Simulation summary

crystal; space group; case; observed; theory; remark; result
Ta3Ir2Co6Al; Cm; at 6 GPa; -; vdW-DF-C09; -; volume 13 Å³ per atom
Sr2AsVO6; P4/mmm; -; -; PBEsol; -; net magnetic moment 0.1 μB per atom
breithauptite (nickel monoantimonide); -; (0001)-plane biaxial strain: +1%; "unstrained NiSb (NiAs type, P63/mmc): a = 3.91, c = 5.13 Å (composition may deviate from nominal); unstrained NiSb (hexagonal, P63/mmc): density = 8.23 g/cm³"; r2SCAN; -; "lattice constant a 3.965 Å; lattice constant c 5.087 Å; density 8.653 g/cm³; mean distance to the nearest neighbour 2.581 Å; shortest distance from Ni to its first shell of neighbours 2.543 Å; longest distance from Ni to its first shell of neighbours 2.619 Å"
Ag3Cu2NiSb2; Amm2; -; -; PBE; -; density of states within about 0.2 eV of the Fermi level 0.357 states/eV per atom
Mn3Ir; P63/mmc; -2.25% uniaxial strain along [1-100], other dimensions held; -; PET-OMAD-S (machine-learned potential); -; "energy relative to the unstrained cell 9.321 meV/atom; uniaxial stress, positive in tension -12.35 GPa"
ordered MgSn0.5Si0.5N2; C2; 12 GPa; -; HSE06@PBE; -; calculated band gap 3.9 eV
LaPdCu4; R3m; 6 GPa; -; PBEsol; -; density of states within about 0.2 eV of the Fermi level 0.488 states/eV per atom
Ba2SnTiO6; Pmm2; -; -; HSEsol; -; calculated band gap 3.7 eV
ordered GaP0.4As0.4Sb0.2; R3m; (0001)-plane biaxial strain: +1.5%; -; GFN1-xTB (tight binding); -; "energy relative to the unstrained cell 4.156 meV/atom; mean in-plane stress, positive in tension 1.779 GPa"
lithium indate; I4_1/amd; (001)-plane biaxial strain: +1.2%; unstrained LiInO2 (I41/amd): a = 4.312, c = 9.342 Å (single crystal, diffraction); PBE; -; "lattice constant a 4.427 Å; lattice constant c 9.330 Å; density 5.584 g/cm³; mean distance to the nearest neighbour 2.196 Å; shortest distance from Li to its first shell of neighbours 2.218 Å; longest distance from Li to its first shell of neighbours 2.218 Å"
Ag2PdSn; Pm; -; -; revPBE; doubtful: it includes the strain energy of another functional's geometry; formation energy -0.1 eV per atom
LuGa3O6; R3; -; -; HSE06@PBE; -; calculated smallest direct gap 4.432 eV
Pb2SbVO6; Amm2; -; -; PBE+U; -; "density of states within about 0.2 eV of the Fermi level 0.139 states/eV per atom; spin polarisation near the Fermi level 69.05 %; largest spin moment on one atom 1.702 μB"
Ba3ZrPb2O9; P-3m1; at the lattice parameters of Ba3ZrSn2O9; -; PBEsol; -; mean electron effective mass 0.26 electron masses
ordered Sn0.5Ge0.25Si0.25O2; I-4; -; -; PBE; doubtful: it includes the strain energy of another functional's geometry; formation energy -1.7 eV per atom
CaSc2Si2; P4mm; -; -; GW (G0W0 from PBEsol); -; calculated band gap 0.7 eV
cadmium monoxide; P4_2/mnm; -; CdO (Fm-3m): bulk modulus = 140 GPa; PET-MAD-S 1.6 (machine-learned potential); -; bulk modulus 96 GPa
Cd4PTe2Br; Pmm2; -; -; PW91; doubtful: the gap is so narrow that the bands may be inverted; hole mass (harmonic mean over directions) 0.339 m_e
indium(II) sulfide; -; two-dimensional structure, at the lattice parameters of InSe; -; PBEsol; without LO-TO splitting; highest zone-center phonon frequency 266 cm⁻¹
MnP-type palladium monosilicide; -; -; -; PBEsol; -; density of states within about 0.2 eV of the Fermi level 0.277 states/eV per atom
ZnSnN2; R3m; +1.5% biaxial strain in the (11-20) plane; -; PBE+D3(BJ); -; calculated band gap 0.0 eV
B1 magnesium telluride; -; (001) in-plane biaxial strain of +1.5%, no out-of-plane cell relaxation; -; PET-OMAD-S+D3(BJ) (machine-learned potential); -; "energy relative to the unstrained cell 4.298 meV/atom; mean in-plane stress, positive in tension 1.786 GPa"
CoCu; Cmmm; -; -; r2SCAN; -; "density of states within about 0.2 eV of the Fermi level 0.637 states/eV per atom; mean Fermi velocity 4.528 10⁵ m/s; spin polarisation near the Fermi level -57.33 %; largest spin moment on one atom 1.869 μB"
willemite-II trisilicon tetranitride; I-43d; (111) in-plane biaxial strain of +2.4%, no out-of-plane cell relaxation; unstrained Si3N4 (γ, spinel, Fd-3m): band gap = 5.05 eV (direct); GFN1-xTB (tight binding); -; calculated smallest direct gap 4.631 eV
AlP; F-43m; on the lattice of AlAs; unstrained AlP (zincblende, F-43m): electronic permittivity = 7.6 (300 K), refractive index = 3 (at 500 nm); LDA; -; "mean electronic relative permittivity 8.685; long-wavelength refractive index (mean over directions) 2.947; birefringence (extraordinary less ordinary index) 0.000"
β-CoGa; -; (110)-plane biaxial strain: +2%; unstrained CoGa (Pm-3m): volume = 11.92 Å³/atom (diffraction); SevenNet-0 (machine-learned potential); -; volume 12 Å³ per atom
TiMoPt2Ni2; C2/m; +2% biaxial strain in the (001) plane, other dimensions held; -; PBE; -; "mean distance to the nearest neighbour 2.661 Å; shortest distance from Ti to its first shell of neighbours 2.736 Å; longest distance from Ti to its first shell of neighbours 2.837 Å"
elemental antimony; P4/mmm; -; -; WC+SOC; -; density of states within about 0.4 eV of the Fermi level 0.507 states/eV per atom
wurtzite lithium fluoride; -; -; LiF (NaCl structure, Fm-3m): band gap = 13.6 eV; GW (G0W0 from LDA); -; calculated smallest direct gap 12.92 eV
palladium diselenide; Pbca; -; -; LDA; -; density of states within about 0.4 eV of the Fermi level 0.574 states/eV per atom
ZrTi3NbN5; I4mm; -; -; PET-OMat-S (machine-learned potential); without LO-TO splitting; highest zone-center phonon frequency 592 cm⁻¹
MnCoC2O6; R-3; -1.5% biaxial strain in the (0001) plane; -; PBE; -; strain normal to the (0001) plane 1.545 %